Simulation summary

Crystal; Symmetry; Case; Functional; Remark; Atomic volume [Å3/atom]; experiment
C4H6N4O3S2; P-1; at 1 GPa; r²SCAN+D3(BJ)-ATM; -; 10.0; C4H6N4O3S2 (P-1) at ambient pressure: volume = 10.81 Å³/atom (100 K, diffraction)
Ti₄O₅; No. 87; -; PBEsol; -; 9.8; -
Mg2HgSnSe4; Pmm2; -; PBEsol; -; 22.6; -
Al₅CoCu₄; No. 123; -; SevenNet-0 (machine-learned potential); doubtful: it relaxed to a cell whose proportions differ from the given one's by over 8%; 13.1; -
SnPbAg₂O₄; No. 187; -; r2SCAN; -; 16.8; -
diindium selenide; No. 224; -; SOGGA11; -; 62.1; -
TaMo6; Fmmm; -; EAM (force field); -; 15.9; -
LiMnAu2; Fm-3m; -; PBEsol; -; 15.0; -
SnMnTl₄F₁₂; No. 166; -0.5% biaxial strain in the (0001) plane; r2SCAN; -; 17.3; -
TaNb2Co8Al; R3m; -0.5% uniaxial strain along [0001]; PBEsol; -; 11.9; -
C₁₃H₆S₁₂; No. 2; -; r²SCAN+D4; -; 15.2; volume = 15.35 Å³/atom (150 K, diffraction)
Na2LiCa6N3Se3; C2/m; -1.5% biaxial strain in the (100) plane; PET-MAD-S 1.6+D3(BJ) (machine-learned potential); -; 18.9; -
bismuth oxytelluride; No. 139; +0.5% uniaxial strain along [110]; r2SCAN; -; 20.4; -
21R-carborundum; -; -; GFN1-xTB (tight binding); -; 11.3; SiC (P3m1): volume = 10.33 Å³/atom (diffraction)
Mn2Zn5Ga; Pbam; -; r²SCAN+rVV10; -; 13.6; -
PbBa₂TeO₆; No. 12; -; PBEsol; -; 16.1; -
Cu₂Pd₃Mg; No. 164; +4.5% biaxial strain in the (10-10) plane; rSCAN; -; 14.6; -
Ga₂Zn₃Ni₃; No. 47; -; MACE-MPA-0 (machine-learned potential); -; 12.8; -
Al₂SiO₅; No. 58; -; rigid-ion Morse (force field); -; 10.5; volume = 10.69 Å³/atom (diffraction)
ordered Zn₀.₂Cd₀.₈Se; No. 82; -; r²SCAN-L; -; 27.9; -
C₁₄H₂₄Ge₂; No. 12; -; rVV10; -; 9.7; -
Ga₁₂AuPtSr₂; No. 139; -; HISS; -; 19.6; -
thoreaulite (SnTa₂O₆); -; +2% uniaxial strain along [010]; r2SCAN; -; 13.1; unstrained SnTa2O6 (Cc): volume = 12.85 Å³/atom (diffraction)
Ga₅PdRu₄; No. 123; -; WC; -; 13.7; -
orthorhombic perovskite cadmium metatitanate; No. 62; -; mBEEF; -; 11.1; CdTiO3 (Pna21): volume = 11.03 Å³/atom (diffraction)
NaCl-type indium monophosphide; -; -; PET-OMAD-S (machine-learned potential); -; 20.4; InP (F-43m): volume = 25.27 Å³/atom (diffraction)
Cu₂ScYO₂Se₂; No. 99; -; MACE-MPA-0 (machine-learned potential); -; 16.4; -
Ni₂PdRhGe₂; No. 99; -; BEEF-vdW; -; 13.8; -
Ba2BiBr; R-3m; -; HSE06; -; 43.9; -
SrMg2Bi2O8; R-3; -; MACE-MPA-0 (machine-learned potential); -; 14.8; -
LuLa₅As₆; No. 12; -; PBEsol; -; 27.5; -
PtNb; No. 221; -; PBEsol; -; 16.5; -